Formula	Space group	System	Functional	Remark	Result	measured
zabuyelite (lithium carbonate)	C2/c	-	PBE	-	shortest bond length from Li to its first coordination sphere 1.907 Å; largest Li–ligand distance in the first coordination shell 2.037 Å	-
Zr₂CN	R-3m	under biaxial strain of +0.5% in the (0001) plane	PET-MAD-S 1.6 (machine-learned potential)	-	total energy per atom referenced to zero strain 0.875 meV per atom; average in-plane normal stress (+ tensile, − compressive) 2.229 GPa	-
Ge₅Si₃	R3m	under biaxial strain of -1.5% in the (0001) plane	GFN1-xTB (tight binding)	-	total energy per atom referenced to zero strain 5.317 meV per atom; average in-plane normal stress (+ tensile, − compressive) -2.477 GPa	-
fluorite-type cobalt disilicide	Fm-3m	under biaxial strain of -0.8% in the (110) plane	PET-MAD-S 1.6 (machine-learned potential)	-	average volume per atom 12.3 Å³ per atom	unstrained CoSi2 (Fm-3m): volume = 12.87 Å³/atom (diffraction)
CdZnAl₄O₈	Cm	+2.25% shear, axes [010] and [100]	PBEsol	-	total energy per atom referenced to zero strain 0.585 meV per atom; τ 0.807 GPa	-
Ni₂B (dinickel boride)	I4/mcm	-	PBEsol	-	unit-cell edge length a 4.920 Å; unit-cell edge length c 4.208 Å; D_calc 8.358 g/cm3; mean nearest-neighbour distance 2.108 Å	a = 4.98, c = 4.24 Å (CuAl2 type (C16)), density = 7.9 g/cm³ (CuAl2 type)
K₈Te₃Se	Pm-3m	-	MACE-MPA-0+D3(BJ) (machine-learned potential)	-	softest optical mode frequency at q = 0 (negative if unstable) 53.12 cm⁻¹	-
PtTe₂ (platinum ditelluride)	-	two-dimensional (2D) nanosheet	MACE-MPA-0 (machine-learned potential)	-	softest optical mode frequency at q = 0 (negative if unstable) 118.7 cm⁻¹	-
SrAg₄CTe	R3m	-	PBE	-	unit-cell edge length a 4.576 Å; unit-cell edge length c 24.93 Å; D_calc 7.258 g/cm3; mean nearest-neighbour distance 2.621 Å	-
SrPbHf₂O₆	I-42m	-	SevenNet-0 (machine-learned potential)	-	softest optical mode frequency at q = 0 (negative if unstable) -81.97 cm⁻¹	-
zinc-blende ZnSe	-	under biaxial strain of -0.75% in the (110) plane	HSE06@PBE	-	theoretical smallest valence-to-conduction band gap at the same k-point 2.378 eV	unstrained ZnSe (F-43m): band gap = 2.67 eV (300 K, direct)
ScLuAl2O6	R3	-	MACE-MPA-0 (machine-learned potential)	-	heat of formation -3.40 eV atom⁻¹	-
CsCl-type PdAl	-	-	r2SCAN	-	D_calc 7.793 g/cm3; mean nearest-neighbour distance 2.643 Å; unit-cell edge length a 3.052 Å; mean Pd-site bond distance (CN = 8) 2.643 Å	density = 7.812 g/cm³ (cubic, phase stable above 1128 K, X-ray), a = 3.036 Å (β)
Ti₂IrCo₂Al	Amm2	-	vdW-DF-cx	-	average volume per atom 13.3 Å³ per atom	-
PbTiO₃ (PTO)	Amm2	constrained to the PbZrO₃ lattice	r2SCAN	-	electron effective mass 1.37 m_0	-
Au₃CuNi₂Sn₂	Amm2	ε_[100] = -3.6%, uniaxial	PET-OMat-S (machine-learned potential)	-	total energy per atom referenced to zero strain 5.194 meV per atom; uniaxial stress σ (positive in tension) -2.588 GPa	-
α-quartz germania	-	-	rigid-ion Morse (force field)	-	average volume per atom 16.6 Å³ per atom	volume = 13.54 Å³/atom (298 K, diffraction)
ScN (scandium mononitride)	P6₃/mmc	+3.38% shear, axes [0001] and [1-100]	r2SCAN	-	theoretical E_gap 0.76 eV	unstrained ScN (Fm-3m): band gap = 0.9 eV
B20 cobalt monosilicide	P2₁3	+3% biaxial (001) strain at constant perpendicular cell length	PET-MAD-S 1.6 (machine-learned potential)	-	total energy per atom referenced to zero strain 26.64 meV per atom; average in-plane normal stress (+ tensile, − compressive) 12.46 GPa	-
Nd₂Co₃Si₅	Ibam	-	PBE	-	heat of formation -0.72 eV atom⁻¹	-
WVN₂	Pmma	-	PET-OMat-S (machine-learned potential)	-	average volume per atom 9.5 Å³ per atom	-
PbBr₂ (lead(II) bromide)	Cmce	under biaxial strain of +3% in the (001) plane	LDA	without LO-TO splitting	highest phonon wavenumber at q = 0 (without LO–TO splitting) 144 cm⁻¹	-
InGaN₂	R3m	ε_[0001] = -1%, uniaxial	PBEsol	-	unit-cell edge length a 3.359 Å; unit-cell edge length c 16.38 Å; D_calc 6.616 g/cm3; mean nearest-neighbour distance 1.987 Å; shortest bond length from In to its first coordination sphere 2.103 Å; largest In–ligand distance in the first coordination shell 2.157 Å	-
MnCl2	P-3m1	-	r2SCAN+rVV10	not the ground state	net magnetization 1.67 Bohr magnetons per atom	-
Ag₃Cu₃Sb₂	Pmm2	-	LAK	-	theoretical E_gap 0.00 eV	-
CoFe	Pm-3m	-	PBE	-	net magnetization 2.27 Bohr magnetons per atom	saturation moment per atom = 2.35 μB (CuZn type, 0 K, ordered state)
orthorhombic ZnSiN2	Pna21	-1% biaxial strain in the (010) plane	PBE	-	softest optical mode frequency at q = 0 (negative if unstable) 138.0 cm⁻¹; ε∞ (isotropic average) 5.117; direction-averaged n(0) 2.262	ZnSiN2 (Pna21): refractive index = 2.205 (film, at 676.4 nm, along c, TE max guided mode, assumed to be n_z)
Hf2Ti2AlN3	P63/mmc	-1% biaxial strain in the (0001) plane	PBE	-	density of states within about 0.4 eV of the Fermi energy 0.278 states/eV per atom; total energy per atom referenced to zero strain 3.089 meV per atom; average in-plane normal stress (+ tensile, − compressive) -3.974 GPa	-
RbKRhF₆	F-43m	-	SevenNet-l3i5 (machine-learned potential)	-	heat of formation -2.25 eV atom⁻¹	-
Si₅GeN₈	Cc	+6.75% shear, axes [001] and [010]	HSE06@PBE	-	theoretical smallest valence-to-conduction band gap at the same k-point 5.605 eV	-
zinc-blende beryllia	-	under biaxial strain of -1.6% in the (111) plane	PBE0@PBE	-	theoretical smallest valence-to-conduction band gap at the same k-point 10.18 eV	unstrained BeO (wurtzite, P63mc): band gap = 10.6 eV
cubic LAO	Pm-3m	under biaxial strain of -2% in the (001) plane	PBE	-	average volume per atom 10.8 Å³ per atom	unstrained LaAlO3 (Pm-3m): volume = 11.11 Å³/atom (diffraction)